When SrZnPd2Ga (I-4m2) is calculated with GGA-PBEsol, the lowest ω_opt(Γ) (< 0 if imaginary) is 70.71 cm^-1, the ab-plane electron-phonon resistivity at 300 K is 11.39 μΩ·cm, the c-axis ρe-ph at 300 K is 23.58 μΩ·cm, the λep is 0.373 and the mean free path of electrons at 300 K is 9.663 nm.
We ran GGA-PBEsol on AgCuS (P6_3/mmc, No. 194) and found that its lowest ω_opt(Γ) (< 0 if imaginary) is 20.73 cm^-1.
When AuTa (P4/nmm, No. 129) (-2.4% uniaxial strain along [100]) is calculated with HSE, the lowest ω_opt(Γ) (< 0 if imaginary) is 45.74 cm^-1.
We ran r²SCAN on C2Si3 (Cm, No. 8) (-1.6% biaxial strain in the (001) plane) and found that its lowest ω_opt(Γ) (< 0 if imaginary) is 164.7 cm^-1.
We ran PET-OMat-S (machine-learned potential) on PtPd5 (P-6m2) and found that its lowest ω_opt(Γ) (< 0 if imaginary) is 29.92 cm^-1.
When monoclinic HfO2 (+1.12% shear strain between [001] and [010]) is calculated with r²SCAN, the lowest ω_opt(Γ) (< 0 if imaginary) is 112.5 cm^-1, the direction-averaged optical dielectric constant is 4.541 and the zero-frequency electronic refractive index (directional average) is 2.131. Experimentally, HfO2 (monoclinic, P21/c) has a refractive index of 2.03 (film, at 550 nm, spectroscopic ellipsometry). Experimentally, unstrained HfO2 (phase not stated) has an electronic permittivity of 4 (refractive index squared).
We ran HSE on Cu3Au-type InPt3 (+1.5% uniaxial strain along [111]) and found that its lowest ω_opt(Γ) (< 0 if imaginary) is 100.1 cm^-1.
We ran GGA-PBEsol on famatinite-type AsCu3Se4 (+4.5% shear strain between [110] and [001]) and found that its lowest ω_opt(Γ) (< 0 if imaginary) is 61.26 cm^-1.
When Cu3AsS4 (P-43m) (at 0.5 GPa) is calculated with DFT-LDA, the lowest ω_opt(Γ) (< 0 if imaginary) is 79.86 cm^-1.
We ran Stillinger-Weber (force field) on ordered CdS0.6Te0.4 (I-4m2, No. 119) (-2.25% uniaxial strain along [001]) and found that its lowest ω_opt(Γ) (< 0 if imaginary) is 51.92 cm^-1.
We ran AM05 on AsGa (P4_2/mnm, No. 136) (+3.6% biaxial strain in the (001) plane) and found that its lowest ω_opt(Γ) (< 0 if imaginary) is 42.28 cm^-1.
We ran r²SCAN on Mg2SiO4 (Fd-3m) (+1.5% uniaxial strain along [111]) and found that its lowest ω_opt(Γ) (< 0 if imaginary) is 209.8 cm^-1, its lattice thermal conductivity at 300 K, averaged over x, y and z is 31.68 W/(m K), its κph(300 K) perpendicular to the c axis is 31.95 W/(m K), its c-axis κ_lat at 300 K is 31.13 W/(m K) and its isotropic average of the lattice thermal conductivity tensor at 300 K in the absence of isotopic disorder is 32.67 W/(m K). In experiments on unstrained Mg2SiO4 (forsterite, Pnma), the thermal conductivity is 3.3 W/(m K) (ceramic), the thermal conductivity is 5.573 W/(m K) and the thermal conductivity is 3 W/(m K) (ceramic, approximate typical value).